First-principles data

With HSE06@PBE, we obtain for 3R-MoSSe (+2% [11-20] uniaxial strain) a calculated band gap Eg of 1.08 eV. As measured, MoSSe (P3m1) has an optical gap of 1.78 eV (film, 1 layer, 0 K, photoluminescence of the neutral exciton). Calculations on AlAsGaP (R3m) with HSE06@PBE yield a calculated band gap Eg of 2.01 eV. Calculations on NbRu (P4/mmm) (at 5 GPa) with PBE yield a calculated band gap Eg of 0.00 eV. With PBE, we obtain for La₄O₉Y₂ (R3) (biaxial ε∥ = +0.5%, (0001) plane) a calculated band gap Eg of 4.00 eV. With GW (G0W0@PBE), we obtain for C₄Si₃Sn (P-43m) (-2.4% [111] uniaxial strain) a calculated band gap Eg of 2.31 eV. Calculations on 3C-CSi (F-43m) with PBEsol yield a calculated band gap Eg of 1.28 eV. Experiment gives it a band gap of 2.4 eV (3C, indirect, low temperature). Calculations on Au2BrI (Amm2) (-1% biaxial strain in the (010) plane) with PBE+D3 yield a calculated band gap Eg of 0.00 eV. Calculations on AlB₇N₈ (Cm) (under 2 GPa pressure) with HSE06@PBE yield a calculated band gap Eg of 3.38 eV.